Calculated properties

HSE06 run on GdPdTl (P-62m), (10-10) slab, d_slab = 20.0 Å finished: density of states within about 0.2 eV of the Fermi level = 0.500 states/eV per atom, spin polarisation near the Fermi level = -7.59 %, largest spin moment on one atom = 7.213 μB
r2SCAN run on Ba3SiCl2 (Immm), Te on the Cl site, 1 in every 10 substituted finished: lattice constant a = 4.802 Å, lattice constant b = 6.575 Å, lattice constant c = 14.14 Å, mean distance from the doped site to its 6 nearest neighbours = 3.418 Å, change in volume per atom = 1.905 %
LDA run on B2 IrAl (Pm-3m), Bi substituting for Al, 1 in 16 finished: density of states within about 0.4 eV of the Fermi level = 0.518 states/eV per atom
PET-OMAD-S (machine-learned potential) run on MgYScAl (F-43m), (110) slab, d_slab = 5.0 Å finished: surface energy = 1.09 J/m2
r2SCAN run on Hf4C3Sb (P6_3/mmc), B on the C site (site 1 of 2), 1 in every 18 substituted (remark: doubtful) finished: density of states within about 0.4 eV of the Fermi level = 0.317 states/eV per atom
r2SCAN+rVV10 run on SnSiGe2 (P3m1), neutral Ge vacancy defect (next to 3 Ge and 1 Sn), 32 atoms per supercell finished: density of states within about 0.4 eV of the Fermi level = 0.199 states/eV per atom
DD-RSH-CAM run on MgLa2SnO6 (R-3), Hf on the La site, 1 in every 6 substituted finished: calculated widest gap near the Fermi level = 2.678 eV, calculated gap between filled and empty levels = 1.972 eV, net spin moment of the cell = 1 μB, largest spin moment on one atom = 0.370 μB
v2-sregTM run on Ti9VSi6 (P312) finished: density of states within about 0.4 eV of the Fermi level = 0.677 states/eV per atom
rev-vdW-DF2 run on Sc4Pd5Ag (P4/mmm) (remark: doubtful: it includes the strain energy of another functional's geometry) finished: formation energy = -0.83 eV/atom
r2SCAN run on ZnIn2SiO6 (R-3), Ga on the Zn site, 1 in every 4 substituted finished: substitution energy = 0.73 eV
PBEsol run on KO (Cmce) finished: volume = 18.5 Å³/atom; vs experimental value: volume = 19.10 Å³/atom (diffraction)
PET-OMat-S (machine-learned potential) run on Y2Au2Bi (P4/mbm) finished: bulk modulus = 73 GPa
PBEsol+DMFT run on K2MnI5 (I4mm) finished: largest lasting moment of a d shell in the paramagnet = 4.383 μB, largest instantaneous moment of a d shell = 4.458 μB
PET-OMat-S (machine-learned potential) run on Ta2NiPd11Al2 (I4/mmm) finished: transverse speed of sound in a polycrystal = 2.643 km/s, elastic Debye temperature = 356.9 K
r2SCAN run on PtAgCuAl9 (P4mm) finished: density of states within about 0.4 eV of the Fermi level = 0.285 states/eV per atom
PBEsol run on Sc3Ru3Ge2Si (P-62m), neutral H interstitial defect, 27 atoms per supercell finished: density of states within about 0.4 eV of the Fermi level = 0.346 states/eV per atom